When vacancy-ordered double perovskite HfCs2I6 (+3% biaxial strain in the (110) plane, other dimensions held) is calculated with PBE0@PBE, the theoretical band gap is 4.01 eV.
We ran DFT (PBEsol) on MoW3S4Se4 in No. 8 (+1.5% shear strain between [001] and [010]) and found that its theoretical band gap is 0.73 eV.
We ran DFT (PBE) on ZrO2 in Pca21 and found that its theoretical band gap is 3.84 eV. Measurements on ZrO2 (P21/c) find a band gap of 5.5 eV.
When GaAgSeTe in No. 9 (-1.2% biaxial strain in the (001) plane) is calculated with HSE06@PBE, the theoretical band gap is 1.17 eV.
When Ir3HgN in Pm-3m is calculated with HSEsol, the theoretical band gap is 0.00 eV.
When GaNaTe2 in No. 140 (on the lattice of NaInTe2) is calculated with hybrid DFT (HSE06), the theoretical band gap is 0.94 eV.
When γ-SnF2 in No. 92 (-1% biaxial strain in the (001) plane) is calculated with DFT-LDA, the theoretical band gap is 3.08 eV.
We ran HSE06@PBE on Sb2STe2 in No. 160 (-0.5% biaxial strain in the (0001) plane) (remark: doubtful: the k-points may have missed a band edge, or a crossing of bands) and found that its theoretical band gap is 0.66 eV.